Simulation summary

Ag<sub>2</sub>MgS<sub>4</sub>Si in I-42m, at a pressure of 4 GPa by r²SCAN+D3(BJ) → softest optical mode frequency at q = 0 (negative if unstable) 37.61 cm^-1, average high-frequency dielectric constant 5.428, mean long-wavelength refractive index 2.330, Δn (n<sub>e</sub> − n<sub>o</sub>) 0.159
As<sub>4</sub>SiSnZn<sub>2</sub> in I-42m, at a pressure of 0.5 GPa by LDA (remark: without LO-TO splitting) → maximum zone-center phonon frequency (no LO-TO splitting) 413 cm^-1
MgNiP in P4/nmm by PET-OMat-S (machine-learned potential) (remark: without LO-TO splitting) → maximum zone-center phonon frequency (no LO-TO splitting) 335 cm^-1
F<sub>6</sub>NiW in R-3 by HSE12s → volume per atom 13.7 Å³/atom
CCuN in P6mm, at the lattice parameters of AuCN by rVV10 (remark: without LO-TO splitting) → maximum zone-center phonon frequency (no LO-TO splitting) 2069 cm^-1
GaN<sub>4</sub>PZn<sub>2</sub> in I-4, +1% isotropic strain within the (001) plane by GGA-PBEsol → volume per atom 10.6 Å³/atom
HgS<sub>6</sub>Te<sub>2</sub>Zn<sub>7</sub> in P3m1, +1% isotropic strain within the (0001) plane by GGA-PBEsol (remark: doubtful) → lattice thermal conductivity κ<sub>L</sub> along c at room temperature 2.023 W/m·K
CoI<sub>6</sub>Sn<sub>2</sub> in C2/m by r²SCAN → reciprocal of the direction-averaged inverse hole effective mass 0.450 m0, maximum spin magnetic moment on a single atom 2.534 Bohr magnetons
HfTe<sub>2</sub> in P6<sub>3</sub>mc, +2% biaxial (0001) strain at constant perpendicular cell length by rVV10 → DOS within ~0.2 eV of E<sub>F</sub> 0.234 states/eV per atom, E<sub>strained</sub> − E<sub>unstrained</sub> 6.876 meV/atom, average in-plane stress (σ<sub>xx</sub> + σ<sub>yy</sub>)/2 (tensile > 0) 1.655 GPa
HfLi3CuZn in R3m by r²SCAN → volume per atom 14.5 Å³/atom
BaCdTe<sub>2</sub> in I-4m2 by GGA-PBEsol → softest optical mode frequency at q = 0 (negative if unstable) 52.57 cm^-1
Ga<sub>4</sub>NP<sub>2</sub>Sb in P-4m2 by LDA → heat of formation -0.21 eV/atom
InLiSe<sub>2</sub> in I-42d, at the lattice parameters of LiGaSe<sub>2</sub> by evGW0@r²SCAN → calculated bandgap energy 3.31 eV; vs experiment: unstrained InLiSe2 (orthorhombic, Pna21): band gap = 2.86 eV (direct)
AgBeO<sub>4</sub>V in I-4 by GGA-PBEsol (remark: doubtful) → reciprocal of the direction-averaged inverse hole effective mass 2.330 m0
AlSiTe<sub>3</sub> in C2/m by TASK → calculated min. direct gap 2.230 eV
chalcopyrite MgSiAs2 in I-42d, -3% biaxial strain in the (001) plane by HSE → calculated min. direct gap 2.127 eV, E<sub>strained</sub> − E<sub>unstrained</sub> 10.90 meV/atom, average in-plane stress (σ<sub>xx</sub> + σ<sub>yy</sub>)/2 (tensile > 0) -2.567 GPa; vs experiment: unstrained MgSiAs2 (I-42d): band gap = 1.83 eV
BC8 Si, -0.5% isotropic strain within the (111) plane by LDA → calculated bandgap energy 0.00 eV; vs experiment: unstrained Si (BC8, Ia-3): band gap = 0.03 eV (direct)
LiMgPtSn in F-43m by r²SCAN → DOS within ~0.2 eV of E<sub>F</sub> 0.260 states/eV per atom, average Fermi velocity 10.14 10⁵ m/s, direction-averaged Drude plasma frequency 6.639 eV, product of resistivity and electron mean free path, averaged over directions 11.89 10⁻¹⁶ Ω m²
AsAuLaNa in F-43m by GGA-PBEsol → Hill shear modulus 24.85 GPa, isotropic Young's modulus in the Voigt–Reuss–Hill (VRH) scheme 65.66 GPa, c<sub>11</sub> 104.8 GPa, c<sub>12</sub> 39.39 GPa, c<sub>44</sub> 20.65 GPa
Hg<sub>2</sub>SSe<sub>2</sub>TeZn<sub>2</sub> in Pmm2 by GGA-PBEsol → bulk modulus B 56 GPa
LiTaRuGe in F-43m by r²SCAN → calculated min. direct gap 1.847 eV
Al<sub>3</sub>InNSb<sub>3</sub> in R3m by r²SCAN+rVV10 → heat of formation -0.11 eV/atom
BaBeHP in P3m1 by MACE-MPA-0 (machine-learned potential) → bulk modulus B 49 GPa
Ni<sub>2</sub>Ti in Cmcm, under uniaxial strain of +1% in the [010] direction by r²SCAN → a-axis length 7.718 Å, unit cell dimension b 4.503 Å, length of lattice vector c 4.192 Å, theoretical density 7.533 g cm⁻³, mean nearest-neighbour distance 2.450 Å, shortest Ni–neighbor distance in the first coordination shell 2.450 Å